Fe1 Ni4 [Immm], -1.5% (100) biaxial strain by r2SCAN (remark: without LO-TO splitting) -> highest-frequency Γ mode without LO–TO splitting 293 cm-1
Bi3 F4 O4 Sb1 [Cm] by HSE06+D3(BJ) (remark: without LO-TO splitting) -> highest-frequency Γ mode without LO–TO splitting 625 cm-1
RuAu3 [Pm-3m], on the lattice of RuPt3 by r2SCAN (remark: without LO-TO splitting) -> highest-frequency Γ mode without LO–TO splitting 221 cm-1
Hg1 Mo1 O4 [C2/c], -2.4% (100) biaxial strain by PBEsol (remark: without LO-TO splitting) -> highest-frequency Γ mode without LO–TO splitting 904 cm-1
K1 Rb1 Se1 [F-43m] by BEEF-vdW (remark: without LO-TO splitting) -> highest-frequency Γ mode without LO–TO splitting 105 cm-1
C1 N1 Nb2 Ta2 [P3m1], (11-20) plane strained biaxially by +2%, remaining dimensions unchanged by PBEsol (remark: without LO-TO splitting) -> highest-frequency Γ mode without LO–TO splitting 638 cm-1
Co1 Mn1 [P-6m2] by r2SCAN (remark: without LO-TO splitting) -> highest-frequency Γ mode without LO–TO splitting 318 cm-1
Cu5In [C2/m] by PBEsol (remark: without LO-TO splitting) -> highest-frequency Γ mode without LO–TO splitting 237 cm-1
CeCoGe3 [I4mm], +0.5% uniaxial strain along [100] by PBEsol (remark: without LO-TO splitting) -> highest-frequency Γ mode without LO–TO splitting 313 cm-1
Ca2 Cu1 In4 Ni1 [Amm2] by PBEsol (remark: without LO-TO splitting) -> highest-frequency Γ mode without LO–TO splitting 193 cm-1
C1 Ge4 Si3 [Pm], -2.4% (100) biaxial strain by PBEsol (remark: without LO-TO splitting) -> highest-frequency Γ mode without LO–TO splitting 592 cm-1
ScGaAlN3 [Imm2] by MACE-MPA-0 (machine-learned potential) (remark: without LO-TO splitting) -> highest-frequency Γ mode without LO–TO splitting 592 cm-1
Ge1 Ti3 [Pm-3n] by PBEsol (remark: without LO-TO splitting) -> highest-frequency Γ mode without LO–TO splitting 333 cm-1
Ni1 Pd2 Ta1 [P4/mmm], -1.2% (001) biaxial strain by EAM (force field) (remark: doubtful: it relaxed to a cell whose proportions differ from the given one's by over 8%; without LO-TO splitting) -> highest-frequency Γ mode without LO–TO splitting 244 cm-1
HfPd2Mg [P63/mmc] by PBEsol (remark: without LO-TO splitting) -> highest-frequency Γ mode without LO–TO splitting 327 cm-1
C40 CrSi2 by PBEsol (remark: without LO-TO splitting) -> highest-frequency Γ mode without LO–TO splitting 483 cm-1 [expt.: highest zone-centre phonon = 456 cm⁻¹ (the highest Raman-active mode, at 295 K, by Raman spectroscopy, on a single crystal)]
Ca1 Co2 Si2 [I4/mmm], (001) plane strained biaxially by +2.4%, remaining dimensions unchanged by r2SCAN (remark: without LO-TO splitting) -> highest-frequency Γ mode without LO–TO splitting 372 cm-1
Cr1 Mo1 V2 [F-43m], -1.5% (001) biaxial strain by r2SCAN (remark: without LO-TO splitting) -> highest-frequency Γ mode without LO–TO splitting 325 cm-1
Bi1 P1 Sc2 [P63/mmc], +0.5% (11-20) biaxial strain by r2SCAN (remark: without LO-TO splitting) -> highest-frequency Γ mode without LO–TO splitting 299 cm-1
O3 W1 [P-421m], -1.5% (100) biaxial strain by PET-OMat-S (machine-learned potential) (remark: doubtful; without LO-TO splitting) -> highest-frequency Γ mode without LO–TO splitting 990 cm-1
Rh9 Ta2 Zr1 [P-3m1], +2% uniaxial strain parallel to [11-20] by PET-OMat-S (machine-learned potential) (remark: without LO-TO splitting) -> highest-frequency Γ mode without LO–TO splitting 233 cm-1
Co1 Ir1 Mo1 W1 [Pmmm] by HSE06 (remark: without LO-TO splitting) -> highest-frequency Γ mode without LO–TO splitting 238 cm-1
AuSn2Sb [R-3m], +3% biaxial strain in the (0001) plane, other dimensions held by r2SCAN (remark: without LO-TO splitting) -> highest-frequency Γ mode without LO–TO splitting 109 cm-1
Bi2 La3 Sb1 [P-3m1] by HSE06 (remark: without LO-TO splitting) -> highest-frequency Γ mode without LO–TO splitting 148 cm-1